Calculated properties

[WC] cubic Mn3Sn [Fm-3m, cubic], uniaxial [001] strain of -4.5% (remark: not the ground state; doubtful): density of states N(E) averaged over approximately EF ± 0.2 eV = 0.708 states/eV per atom, average Fermi velocity = 1.854 10⁵ m/s, spin polarization around the Fermi energy = 93.02 %, highest spin moment of any atom = 2.877 μ_B; vs experiment: unstrained Mn3Sn (P63/mmc): ordered moment 3 μB (for Mn, by neutron diffraction)
[hybrid DFT (HSE06)] rhombohedral ZnSc2O [R-3m, rhombohedral]: density of states N(E) averaged over approximately EF ± 0.2 eV = 0.435 states/eV per atom, average Fermi velocity = 4.988 10⁵ m/s, shear modulus (VRH average) = 71.18 GPa, aggregate Young's modulus Y (VRH) = 174.7 GPa, elastic constant C11 = 207.4 GPa, elastic constant C12 = 55.34 GPa
[r2SCAN+rVV10] CoSc2O [R-3m], -1% uniaxial strain along [0001]: density of states N(E) averaged over approximately EF ± 0.2 eV = 0.676 states/eV per atom, average Fermi velocity = 3.085 10⁵ m/s, strain energy = 0.827 meV atom⁻¹, uniaxial stress (tension positive) = -2.178 GPa
[WC] SrSc2InGe [I4mm]: density of states N(E) averaged over approximately EF ± 0.2 eV = 1.178 states/eV per atom